First-principles data

According to PBEsol+D3(BJ), InSbSe3 (R3m) (remark: doubtful: the gap is so narrow that the bands may be inverted) has an electron effective mass of 0.21 electron masses.
According to DFT-PBE, rock-salt GeSe (Fm-3m) has a formation energy of -0.2 eV per atom. As measured, GeSe (Pnma) has a formation enthalpy of -50.3 kJ/mol, or -0.261 eV/atom (298.15 K, fluorine combustion calorimetry).
According to MACE-MPA-0 (machine-learned potential), In2TiAlSbAs3 (No. 8) has a formation energy of -0.2 eV per atom.
According to r2SCAN+D3(BJ), Hf2TiTe6 (hafnium titanium telluride) (No. 164) has a volume of 29 Å³ per atom.
According to GLLB-SC, AuPSn2O6 (No. 25) has a calculated band gap of 1.1 eV.
At the SevenNet-0 (machine-learned potential) level, rock-salt CaSe (Fm-3m) shows a volume of 27 Å³ per atom.
At the DFT-PBE level, Hf4CN3 (No. 65) (-1.5% [010] uniaxial strain) shows a density of states within about 0.2 eV of the Fermi level of 0.233 states/eV per atom.
According to DFT-PBE, monoclinic hafnium(IV) oxide (No. 14) ((001)-plane biaxial strain: +2.4%) has a calculated band gap of 4.1 eV. Experimentally, unstrained HfO2 (monoclinic, P21/c) has a band gap of 5.8 eV.
According to DFT-PBE, CaSc2SnO6 (R-3) has a volume of 14 Å³ per atom.
According to MACE-MPA-0+D3(BJ) (machine-learned potential), Zn2HfSnO6 (zinc hafnium tin oxide) (No. 146) (pressure: 8 GPa) has a volume of 11 Å³ per atom.
At the DFT-PBEsol level, ordered Ba0.5Ca0.5ZrO3 (No. 123) (using the BaSrZr2O6 cell parameters) shows a bulk modulus of 155 GPa.
At the PBE+D4 level, cubic boron nitride (+3% strain along [111], no Poisson relaxation) shows a lowest optical phonon at the zone centre (negative if imaginary) of 950.6 cm⁻¹.
According to DFT-PBEsol, face-centered cubic elemental rhodium has a density of states within about 0.2 eV of the Fermi level of 1.286 states/eV per atom, a mean Fermi velocity of 6.147 10⁵ m/s, a shear modulus (Hill average) of 170.6 GPa, a Young's modulus (Hill average) of 428.3 GPa, an elastic constant C11 of 461.4 GPa and an elastic constant C12 of 206.0 GPa. Measurements on it find a shear modulus of 147 GPa (fcc, 298 K, annealed), a Young's modulus of 379 GPa (fcc), a C11 of 412.6 GPa (single crystal, 300 K) and a C12 of 194 GPa (fcc, 300 K).
At the DFT-PBEsol level, Al2SiO5 (Pnnm) (+4.5% uniaxial strain along [001]) shows a lattice constant a of 7.652 Å, a lattice constant b of 7.848 Å, a lattice constant c of 5.835 Å, a density of 3.072 g/cm³, a mean distance to the nearest neighbour of 1.716 Å and a shortest distance from O to its first shell of neighbours of 1.631 Å. When Al2SiO5 (Pnnm) is measured, a = 7.792, b = 7.896, c = 5.553 Å (back-reflection Weissenberg X-ray, on the paper's own axes). When unstrained Al2SiO5 (andalusite, Pnnm) is measured, the density is 3.2 g/cm³ (approximate).
According to DFT-PBE, Cs2PbZnBr6 (cesium lead zinc bromide) (No. 123) (pressure: 1.5 GPa) has a lattice constant a of 5.706 Å, a lattice constant c of 10.84 Å, a density of 4.790 g/cm³ and a mean distance to the nearest neighbour of 2.915 Å.
At the DFT-PBEsol level, AlGe2TaO6 (No. 225) shows an electron effective mass of 0.27 electron masses.
According to DFT-PBEsol, double perovskite ScPb2SbO6 (remark: doubtful) has a hole mass (harmonic mean over directions) of 0.821 m_e.
According to DFT-PBE, HfSnSi2O8 (No. 6) ((001)-plane biaxial strain: +3%) has a calculated band gap of 2.4 eV.
At the optB88-vdW level, Ti4SiAl3 (No. 65) (remark: doubtful: it includes the strain energy of another functional's geometry) shows a formation energy of -0.4 eV per atom.
At the revPBE level, manganous sulfide (No. 166) ((10-10)-plane biaxial strain: +3%) shows a magnetic moment of 0.0 μB per atom.
According to DFT-PBE, a sheet of TaWSe4 (+0.5% uniaxial strain in its plane, at right angles to a shortest lattice vector) has a density of states within about 0.2 eV of the Fermi level of 0.534 states/eV per atom, an energy relative to the unstrained cell of 0.206 meV/atom and a uniaxial stress, positive in tension of 0.448 N/m.
According to WC, Hf2Ti5N7 (hafnium titanium nitride) (No. 12) (ordered C2/m structure with 43% unlike-atom pairs) (remark: doubtful: it includes the strain energy of another functional's geometry) has an energy relative to the C2/m order with 52% unlike pairs of -5.651 meV/atom.
According to DFT-r2SCAN, ordered ScGa0.5Al0.5O3 (No. 8) (-3% strain along [010], no Poisson relaxation) has a calculated smallest direct gap of 3.449 eV.
At the revPBE level, CHf2O6 (No. 5) shows an electron effective mass of 1.40 electron masses.
According to PBE+U, ScIn2Mn3O9 (P-3c1) has a lattice constant a of 5.988 Å and a lattice constant c of 11.51 Å.
At the DFT-PBE level, Zr2SnPtS8 (zirconium tin platinum sulfide) (No. 12) ((100)-plane biaxial strain: -1.2%) shows an electron effective mass of 0.44 electron masses.
At the LAK level, Hf2SiGeTe8 (Pmmm) (remark: doubtful: it includes the strain energy of another functional's geometry) shows a formation energy of -0.1 eV per atom.
According to PBE+D3(BJ), ordered NbS0.5SeTe0.5 (No. 156) has a volume of 22 Å³ per atom.
According to DFT (LDA), corundum divanadium trioxide (No. 167) (+3% shear deformation between [0001] and [1-100]) has a magnetic moment of 0.4 μB per atom.
According to DFT-PBEsol, Ti3Nb3Al2C4 (titanium niobium aluminum carbide) (No. 156) (-1% [11-20] uniaxial strain) has a lattice constant a of 3.071 Å, a lattice constant c of 18.70 Å, a density of 5.734 g/cm³, a mean distance to the nearest neighbour of 2.246 Å, a shortest distance from C to its first shell of neighbours of 2.061 Å and a longest distance from C to its first shell of neighbours of 2.202 Å.
According to DFT-PBE, CuAu-ordered Al0.5Ga0.5N has a density of 4.624 g/cm³, a mean distance to the nearest neighbour of 1.923 Å, a lattice constant a of 3.168 Å, a lattice constant c of 4.462 Å and a mean distance from the Al site to its 4 nearest neighbours of 1.907 Å.
At the DFT-r2SCAN level, LaY intermetallic (No. 187) shows a density of states within about 0.2 eV of the Fermi level of 1.787 states/eV per atom.